Calculated properties

NbVO4 (Cmmm), +2.25% biaxial strain in the (001) plane by DFT (PBEsol) (remark: not the ground state) → V/N 11.0 Å^3/atom
cubic perovskite lead metastannate by PET-OMat-S (machine-learned potential) → V/N 14.1 Å^3/atom [expt.: PbSnO3 (Fd-3m): volume = 15.39 Å³/atom (diffraction)]
CdCu3O4 (Pm) by revTPSS → V/N 12.1 Å^3/atom
B20 RuGe, under biaxial strain of -1.5% in the (001) plane by PET-OMat-S (machine-learned potential) → V/N 14.5 Å^3/atom
AuCu5Sn6 (P-3m1, no. 164), +0.75% [0001] uniaxial strain by DFT (PBEsol) → V/N 19.0 Å^3/atom
HfV (P-6m2, no. 187) by MS2 → V/N 18.2 Å^3/atom
FeNiGe2 (Pmc21, no. 26), under biaxial strain of -0.75% in the (001) plane by DFT (PBE) → V/N 13.5 Å^3/atom
MoSnS3Se (P3m1, no. 156) by rVV10 → V/N 21.9 Å^3/atom
AgGaZr2O6 (P4/mmm, no. 123) by DFT (PBEsol) → V/N 13.3 Å^3/atom
PbGeCS (P3m1, no. 156) by PBE+D3(BJ) → V/N 20.0 Å^3/atom
antifluorite potassium selenide by WC → V/N 36.8 Å^3/atom [expt.: volume = 37.69 Å³/atom (diffraction)]
GeSi7 (Pm) by r2SCAN meta-GGA → V/N 20.4 Å^3/atom